crystal & space group & case & method & mean atomic volume [Å³/atom] & expt. \\
\hline
InGaAlSb3 & P3m1, #156 & - & PW91 & 32.6 & - \\
ordered WS1.5Te0.5 & P3m1, #156 & - & PBE+D3(BJ) & 18.9 & - \\
ZrMoN2 & P-6m2, #187 & -0.5% equibiaxial strain in (0001) & r²SCAN & 12.7 & - \\
ordered In0.5Al0.5Sb & R3m, #160 & - & PET-OMAD-S+D3(BJ) (machine-learned potential) & 30.6 & - \\
cesium dihydrogen arsenate (CsH2AsO4) & P2_1/m, #11 & uniaxially strained by +1% along [100] & PBE & 16.9 & unstrained CsH2AsO4 (Fdd2): volume = 15.72 Å³/atom (diffraction) \\
1T-tantalum diselenide & P-3m1, #164 & pressurized to 2 GPa & LDA & 19.8 & TaSe2 (P63/mmc) at ambient pressure: volume = 21.67 Å³/atom (diffraction) \\
β-LaSc3B4O12 & R32, #155 & uniaxially strained by -3% along [1-100] & PET-OMat-S (machine-learned potential) & 11.3 & unstrained LaSc3B4O12 (Cc): volume = 11.10 Å³/atom (diffraction) \\
CoMoGe2 & P21 & +1% uniaxial strain along [010] & PET-OMAD-S (machine-learned potential) & 13.8 & - \\
cubic strontium hafnate & Pm-3m, #221 & - & PBEsol & 13.7 & - \\
PbCdS2O6 & Pm, #6 & - & PBEsol & 13.5 & - \\
L10 PtFe & P4/mmm, #123 & pressurized to 3 GPa & PET-OMat-S (machine-learned potential) & 14.1 & PtFe (P4/mmm) at ambient pressure: volume = 13.70 Å³/atom (diffraction) \\
CoZrP2 & P4/nmm, #129 & uniaxially strained by +1% along [001] & PBE & 14.5 & - \\
CuAu-ordered GaAs0.5Sb0.5 & - & - & LDA & 24.9 & - \\
CoNi4Al5 & P4/mmm & -1% uniaxial strain along [100] & PET-MAD-S 1.6 (machine-learned potential) & 11.6 & - \\
SnSi4Ge5 & I-4 & - & AM05 & 23.0 & - \\
2H-SnS2 & P-3m1 & - & PBE+D3 & 23.3 & - \\